First-principles data

Ta2Mo2CN3 (Pmm2) by GGA-PBEsol → lowest optical phonon at the zone centre (negative if imaginary) 131.0 cm⁻¹, electron-phonon coupling constant λ 0.543, electrons' mean free path at 300 K 6.626 nm
In2Al2SbAs3 (P-4m2), +1.5% uniaxial strain along [001] by GGA-PBEsol → energy relative to the unstrained cell 0.955 meV/atom, uniaxial stress, positive in tension 0.778 GPa
Sr3Al2O6 (I4/mmm), +1.6% equibiaxial strain in (001), other strain components zero by mTASK → calculated smallest direct gap 4.491 eV; vs lab value: unstrained Sr3Al2O6 (Pa-3): band gap = 6.3 eV
PbCaF4 (I41/amd) by GGA-PBEsol → lowest optical phonon at the zone centre (negative if imaginary) 81.72 cm⁻¹, mean electronic relative permittivity 2.906, long-wavelength refractive index (mean over directions) 1.705, birefringence (extraordinary less ordinary index) 0.004
BeCd2Te3 (P3m1) by evGW@r²SCAN → calculated smallest direct gap 2.335 eV
InGaAl2N4 (P-42m), +2% equibiaxial strain in (001), other strain components zero by DSH → calculated band gap 3.22 eV
TiPtZnIn (F-43m), in the unit cell of TiNiZnIn by r²SCAN → calculated band gap 0.00 eV
ordered Mg0.5Zn0.5O (R3m), -1% isotropic strain within the (0001) plane by HSE06@PBE → calculated band gap 3.48 eV; vs lab value: Mg0.5Zn0.5O (alloy): band gap = 4.5 eV (film, metastable solid solution)
Ba2Cu2CoO2S2 (I4/mmm), under 12 GPa by r²SCAN → density of states within about 0.2 eV of the Fermi level 0.320 states/eV per atom, spin polarisation near the Fermi level -80.40 %, largest spin moment on one atom 1.967 μB; vs lab value: Ba2Cu2CoO2S2 (I4/mmm) at ambient pressure: ordered moment = 4.45 μB (for Co, powder neutron diffraction)
Ni3C (R-3c) by HSE06 (remark: without LO-TO splitting) → highest zone-center phonon frequency 699 cm-1
AlB4N5 (I-4m2) by GW (G0W0@r²SCAN) → calculated smallest direct gap 5.335 eV
Y2RuP (Amm2) by LDA (VWN) → density of states within about 0.2 eV of the Fermi level 0.539 states/eV per atom, mean Fermi velocity 3.326 10⁵ m/s
zinc blende AlP, -1.5% isotropic strain within the (111) plane by GFN1-xTB (tight binding) → energy relative to the unstrained cell 4.672 meV/atom, mean in-plane stress, positive in tension -2.427 GPa
NaScPb2O6 (R3), +0.5% isotropic strain within the (10-10) plane by GGA-PBEsol → volume 13.4 Å³/atom
β1-Cu3Al (Fm-3m), uniaxially strained by -1.5% along [111] by GGA-PBEsol → volume 11.9 Å³/atom
Eu2Au4ZnGaIn2 (C222) by MACE-MPA-0 (machine-learned potential) → lowest optical phonon at the zone centre (negative if imaginary) 33.84 cm⁻¹
VAu (P4/mmm) by r²SCAN → lattice constant a 2.715 Å, lattice constant c 4.117 Å, density 13.57 g/cm³, mean distance to the nearest neighbour 2.715 Å, mean distance from V to its 12 nearest neighbours 2.781 Å
K2MgGeSe4 (I-42m), +1.2% isotropic strain within the (110) plane by SevenNet-0 (machine-learned potential) → energy relative to the unstrained cell 0.946 meV/atom, mean in-plane stress, positive in tension 0.442 GPa
N2Te3O2 (C2/c) by rVV10 → mean distance from the Te site to its 2 nearest neighbours 2.016 Å
Rb2TlTaSe4 (I-42m) by TM → mean electron effective mass 1.01 m_e
B2Al2P3Sb (R3m) by GGA-PBEsol → density of states within about 0.2 eV of the Fermi level 0.255 states/eV per atom
ordered In0.2Al0.8N (R-3m), +0.8% isotropic strain within the (0001) plane by r²SCAN → volume 9.2 Å³/atom
Rb2HgSe2 (I4/mmm) by SOGGA11 → calculated smallest direct gap 2.446 eV
TaZn3 (P-6m2) by MS2 → density of states within about 0.2 eV of the Fermi level 0.511 states/eV per atom, mean Fermi velocity 5.407 10⁵ m/s